First-principles data

[r2SCAN+U] HgMoO4 [I41/a]: ΔEf = -1.45 eV atom⁻¹
[HSEsol] trigonal Au1 Lu1 Mg2 O4 [P-3m1, no. 164]: computed band gap Eg = 3.31 eV
[r2SCAN] orthorhombic B1 C1 Nb1 Ta1 [Cmcm, no. 63]: net magnetic moment μ = 0.00 Bohr magnetons per atom
[r2SCAN] cubic C7 Lu6 Nb2 [Fm-3m, no. 225]: V/N = 14.2 Å3/atom
[HSE06] rhombohedral Ba2 Na2 O3 [R-3m, no. 166]: computed band gap Eg = 4.16 eV
[r2SCAN] rhombohedral barium hexafluorohafnate [R-3, no. 148]: V/N = 14.8 Å3/atom
[r2SCAN] rhombohedral Ni2 Pt3 [R-3m, no. 166], (0001) surface plane, slab: large: ΔE_F* (r2SCAN) = 0.87 eV
[r2SCAN] triclinic Bi1 Nb5 O15 [P-1, no. 2]: ρ_calc = 5.07 g cm⁻³, formation energy with respect to competing phases = 84 meV/atom, cohesive energy = 6.17 eV atom⁻¹
[r2SCAN] Ca6Pd16Al7 [Fm-3m]: ΔEf = -0.83 eV atom⁻¹
[HSE06 with spin-orbit coupling] rhombohedral ordered Bi2Te1.5Se1.5 [R3m, no. 160]: computed band gap Eg = 0.16 eV
[r2SCAN] orthorhombic Be2 Ga1 Ge1 N5 Si1 [Cmc21, no. 36]: net magnetic moment μ = 0.00 Bohr magnetons per atom
[PBEsol] hexagonal Hf7 N1 [P63/mmc, no. 194]: net magnetic moment μ = 0.00 Bohr magnetons per atom
[r2SCAN+rVV10] monoclinic Bi2 Cs3 O12 Ta3 [P21/m, no. 11]: computed band gap Eg = 3.23 eV
[r2SCAN+rVV10] monoclinic diphosphorus triselenide [P21/c, no. 14], (010) surface plane: ionisation energy = 5.66 eV
[the study of a defect (r2SCAN, against HSE06's band edges)] SrLaAlZrO6 [R3], O vacancy: energy to form one oxygen vacancy in the most reducing (O-poor) limit, with the Fermi level at the centre of the band gap = -0.72 eV
[r2SCAN] tetragonal Al1 Ca1 La1 O4 [I4mm, no. 107]: incompressibility = 169 GPa
[r2SCAN] Sr5Ti4TaN10 [P4/n]: G = 47 GPa, elastic modulus = 126 GPa
[r2SCAN] orthorhombic dinickel germanide, slab: large: r2SCAN adsorption energy of H relative to that of S = 0.98 eV
[r2SCAN] gamma-lithium metaborate: ρ_calc = 2.90 g cm⁻³, formation energy with respect to competing phases = -25 meV/atom, cohesive energy = 5.92 eV atom⁻¹; vs experiment: LiBO2 (phase not stated): density 2.18 g/cm³ (298 K, monoclinic)
[r2SCAN] rhombohedral Ge2 N6 Ti3 [R-3m, no. 166], (0001) surface plane: E_vac − EF = 5.24 eV
[r2SCAN+rVV10] monoclinic Ag1 Bi2 Cu1 K4 [C2/m, no. 12]: V/N = 33.9 Å3/atom
[r2SCANh] tetragonal Ca4 Hf1 N4 [I-42m, no. 121]: computed band gap Eg = 1.72 eV
[HSE06] monoclinic Bi3 La1 S6 [P21/m, no. 11]: computed smallest direct gap = 2.05 eV
[HSE06] rooseveltite (bismuth arsenate): ΔEf = -1.30 eV atom⁻¹; vs experiment: BiAsO4 (phase not stated): formation enthalpy -795.21 kJ/mol (298.15 K)
[r2SCAN] hexagonal Lu3 Pt3 Ti2 [P63/mcm, no. 193]: incompressibility = 114 GPa
[HSE06] orthorhombic Cu1 Na2 P1 [Cmcm, no. 63]: computed smallest direct gap = 1.49 eV
[r2SCAN] orthorhombic Cs2 I4 Sr1 [Pbca, no. 61]: V/N = 56.6 Å3/atom
[r2SCAN] Hf2TiO6 [P21/c]: ρ_calc = 8.32 g cm⁻³, formation energy with respect to competing phases = 18 meV/atom, cohesive energy = 7.45 eV atom⁻¹
[r2SCAN+U] tetragonal Ba16 Cu8 O48 Sr1 Te7 [P4/mmm, no. 123]: incompressibility = 109 GPa
[r2SCAN] orthorhombic scandium aluminate [Pna21, no. 33]: V/N = 10.7 Å3/atom; vs experiment: ScAlO3 (Pnma): volume 9.30 Å³/atom (diffraction)
[r2SCAN+rVV10] tetragonal Bi3 K1 Li2 Pt2 Rh2 Te2 Zr3 [P-4m2, no. 115]: V/N = 23.2 Å3/atom
[HSE06] orthorhombic O3 Pd1 Sr1 [Cmcm, no. 63]: computed band gap Eg = 2.11 eV